[WC] Cs2PtBr6, thin film exposing the (110) face, about 8 Å thick, with I for the outermost Br: IP = 5.63 eV
[HSE06+D3(BJ)] SnSiO4 (Cmmm), neutral O vacancy (4-fold site), 24-atom cell: calculated largest gap near EF = 3.477 eV, calculated HOMO-LUMO energy gap ΔEHL = 3.477 eV
[HSE03] α-GeSe (Pnma, No. 62), atomically thin sheet, 2 layers: calculated minimum direct energy gap = 1.321 eV [measured: GeSe (Pnma): smallest direct gap 1.52 eV (nanostructure, 4 layers, diffuse reflectance)]
[DFT (r2SCAN)] orthorhombic ordered Zr1.5Ti0.5N (Amm2, No. 38), (010) face, 15.4 Å film: density of states within about 0.2 eV of the Fermi energy = 0.705 states/eV per atom
[DFT (r2SCAN)] hexagonal BaAu2 (P6/mmm, No. 191): average band velocity magnitude at EF = 7.372 10⁵ m/s
[DFT-PBEsol] SnSi3 (I-42d): mass density = 4.682 g/cm3, mean nearest-neighbor separation = 2.549 Å, cell length a = 7.137 Å, cell length c = 5.653 Å, Sn–neighbour distance averaged over the 6 closest atoms = 2.795 Å, Si–neighbour distance averaged over the 6 closest atoms = 2.666 Å
[DFT (LDA)] orthorhombic ordered Zr0.25Ti0.75Si2 (C222, No. 21), neutral antisite Si on the Ti sublattice (site 2 of 2), 24-atom cell: density of states within about 0.4 eV of the Fermi energy = 0.429 states/eV per atom
[HSE06@PBE] AlBN2, thin film exposing the (11-20) face, about 7 Å thick, with As for the outermost N: calculated minimum direct energy gap = 2.681 eV
[optB88-vdW] trigonal PtSeTe (P3m1, No. 156), neutral Se-site vacancy, 27-atom cell, from the pure elements (remark: doubtful: it includes the strain energy of another functional's geometry): E_form = 1.67 eV
[DFT-PBEsol] trigonal ordered In0.5Ga0.5N (P3m1, No. 156), neutral N-site vacancy (next to 1 Ga and 3 In), 36-atom cell: mean outward displacement of first-shell atoms from the defect site = -0.084 Å, largest host-atom relaxation distance = 0.168 Å
[PET-MAD-S 1.6 (machine-learned potential)] orthorhombic HfMoO5 (Pmn21, No. 31), (100) face, 7.7 Å film: E_surf = 0.35 J/m²
[DFT-PBE] L10 CoPd: total magnetic moment per atom = 1.11 μB/atom [measured: CoPd (alloy, Fm-3m): saturation moment per atom 1.165 μB (magnetic induction)]
[DFT-PBEsol] monoclinic BaN2 (C2/c, No. 15), (010) face, 8.7 Å film: work function φ = 1.86 eV
[DFT-PBE] tetragonal HfGeSi4N8 (I-4, No. 82), neutral interstitial Si, 28-atom cell, from the pure elements (remark: doubtful: it includes the strain energy of another functional's geometry): E_form = 4.03 eV
[DFT (r2SCAN)] orthorhombic TiTaCoAl3 (Amm2, No. 38), (010) face, 7.3 Å film: work function φ = 4.22 eV
[DFT-PBE] ZrSnTe4 (P2/m) (remark: doubtful: it includes the strain energy of another functional's geometry): formation enthalpy = -0.44 eV/atom